Within PET-MAD-S 1.6 (machine-learned potential), SnGe$_2$HfO$_8$ (Cmm2) is found to have a Hill-averaged shear modulus G$_H$ of 119.4 GPa and an isotropic Young's modulus in the Voigt–Reuss–Hill (VRH) scheme of 304.0 GPa. Within r²SCAN, ScAuCs$_2$I$_6$ (P4/mmm) is found to have a volume of 42.4 Å3/atom. Within rigid-ion Morse (force field), TiSiO4 (C2) is found to have a bulk modulus K of 22 GPa. Measurements on YTaO4 (P2/c) find a volume of 12.25 Å³/atom (diffraction). Within MACE-MPA-0+D3(BJ) (machine-learned potential), YTaO4 (I-4m2) is found to have a volume of 15.0 Å3/atom. In4Ga3PAs6 (R3m) (-0.5% uniaxial strain along [0001]) was studied in GGA-PBEsol, where its volume equals 25.9 Å3/atom. In experiments on Ni (Fm-3m), the ordered moment is 0.6 μB (for Ni, reduced to saturation at 0 K). Within rSCAN, bcc Ni is found to have a density of states within about 0.2 eV of the Fermi energy of 1.341 states/eV per atom, an average Fermi velocity of 3.178 10⁵ m/s, a DOS spin polarization near E$_F$ of -78.62 % and a largest local spin magnetic moment μ$_{spin}$ of 0.659 μB. Sn3GeO8 (R-3) was studied in GGA-PBEsol, where its calculated direct gap E$_g$,dir equals 0.912 eV. Sc$_2$YLuO$_6$ (Imm2) was studied in GGA-PBEsol, where its orientationally averaged effective hole mass (harmonic average) equals 1.070 m₀. Within r²SCAN, Ni$_8$Ge$_3$Si (Pmm2) (uniaxial strain ε = +1.5% along [010]) is found to have a calculated E$_g$ of 0.00 eV. Experiment gives LaAu (Cmcm) a = 3.95, b = 11.2, c = 4.78 Å (on the paper's own axes). Within r²SCAN, LaAu (Cmcm) is found to have a lattice parameter a of 3.984 Å, a b lattice parameter of 11.53 Å, a lattice constant c of 4.818 Å, a D$_{calc}$ of 10.08 g/cm3, a mean nearest-neighbour distance of 3.158 Å and a minimum distance from Au to its nearest neighbors of 3.143 Å. Within LDA, CdSnSbBi (Pmm2) (-3% (100) biaxial strain) (remark: doubtful: it relaxed to a cell whose proportions differ from the given one's by over 8%) is found to have an E$_{strain}$ of 10.77 meV/atom and an average of the two in-plane principal stresses (tension taken as positive) of -2.241 GPa. Within PBE+U, Ca4GdGa2As6 (Pbam) is found to have a largest local spin magnetic moment μ$_{spin}$ of 6.890 μB.